monoclinic ZnWO4: calculated and measured properties

Lattice thermal conductivity at 300 K: calculated: PET-OMAD-S (machine-learned potential) 4.063 W/(m K); Slack's formula on r²SCAN's elastic constants 3.2 W/(m K); Boltzmann equation in the hybrid HSE06, by the Boltzmann equation in HSE06 3.65 W/(m K); r2SCAN meta-GGA 4.4 W/(m K); Boltzmann equation in r²SCAN 4.38 W/(m K); Boltzmann equation in the hybrid HSE06 3.65 W/(m K); Boltzmann equation in r²SCAN+U 4.5 W/(m K); Boltzmann equation in PET-MAD, on a structure that the potential relaxed and DFT didn't, by the Boltzmann equation in a learned potential 3.42 W/(m K) | experiment: 4.54 W/(m K) (thermal conductivity, along c, 300 K, steady-state longitudinal heat flow)
Static dielectric constant: calculated: r2SCAN meta-GGA 17.79; r²SCANh 17.3; r²SCAN+rVV10 17.2; HSE06 hybrid DFT 18.4; r²SCAN+D3 17.4; DFT-LDA 17.9; PBE0 18.1; PBE+D3 19.2; HSE06+D3 17; DFT (PBE) 20.8; DFT (PBEsol) 18.9; r²SCAN+D4 17.4; revPBE+D3 19.1; HSEsol 17.2 | experiment: 16.6; 15 (microwave permittivity)
Formation energy: calculated: HSE06 hybrid DFT -1.959 eV/atom; HSE06, corrected for spin-orbit coupling -1.95 eV/atom; r²SCAN+rVV10, corrected for spin-orbit coupling -2.175 eV/atom; BEEF-vdW -1.937 eV/atom; DFT (PBE) -1.926 eV/atom; PBE0 -1.969 eV/atom; DFT (PBEsol) -1.99 eV/atom; HSE06+D3 -1.938 eV/atom; DFT-LDA -2.248 eV/atom; r2SCAN meta-GGA -2.141 eV/atom; r²SCANh -2.129 eV/atom; revTPSS -1.876 eV/atom; B3LYP -2.119 eV/atom; optB86b-vdW -2.09 eV/atom | experiment: -1231 kJ/mol, or -2.126 eV/atom (formation enthalpy, 298 K, Kubaschewski's thermochemical tables); -1273.8 kJ/mol, or -2.2003 eV/atom (formation enthalpy, monoclinic, 298 K); -293 kcal/mol, or -2.12 eV/atom (formation enthalpy, 298 K)